Computed values

Formula  Symmetry  Method  Remark  Result  measured
CrTa₂W₂Zr  C2/m  DFT (r2SCAN)  -  heat of formation 0.21 eV/atom  -
Ca₃Cl₃P  Pm-3m  DFT (PBEsol)  -  heat of formation -2.06 eV/atom  -
Co₃O₆Te  R3  PET-OMat-S (machine-learned potential)  not the ground state  atomic volume 11.1 Å3/atom  Co3O6Te (C2/c): volume 11.28 Å³/atom (292 K, diffraction)
CrFeSeTe  P3m1  MACE-MPA-0 (machine-learned potential)  -  atomic volume 19.4 Å3/atom  -